According to SevenNet-l3i5 (machine-learned potential), PrTeF (P4/nmm, No. 129) has a formation energy of -2.6 eV/atom.

According to PBEsol, zirconium ruthenium aluminum nitride (Zr4RuAlN2) (P-6m2, No. 187) has a formation energy of -1.1 eV/atom.

According to LDA, Ti4Si3GeTe4 (I-42m, No. 121) has a formation energy of -0.7 eV/atom.

According to LDA, CeTeH (P6_3/mmc, No. 194) has a formation energy of -1.1 eV/atom.

According to MS-B86bl, In2BP2Sb (P3m1, No. 156) has a formation energy of 0.4 eV/atom.

At the LDA level, Al5Sb3As2 (Cm, No. 8) shows a formation energy of -0.3 eV/atom.

At the vdW-DF2 level, SrSnSeO6 (P312, No. 149) shows a formation energy of -1.7 eV/atom.

According to PBEsol, ZnSbSe (Pmn21) has a formation energy of -0.1 eV/atom.

According to LDA, gold copper indium telluride (AuCuIn2Te4) (I-42m, No. 121) has a formation energy of -0.2 eV/atom.

According to mBEEF, Y2H2O2SeS (Pm) (remark: doubtful: it includes the strain energy of another functional's geometry) has a formation energy of -2.2 eV/atom.

According to r2SCAN, Ni2CuAl intermetallic (I4/mmm, No. 139) has a formation energy of -0.4 eV/atom. In the lab, Ni2CuAl (alloy, Pm-3m) shows a formation enthalpy of -155.6 kJ/mol (high-temperature direct reaction calorimetry).

At the r2SCAN level, Ga3As2Sb (Pmn2_1, No. 31) shows a formation energy of -0.4 eV/atom.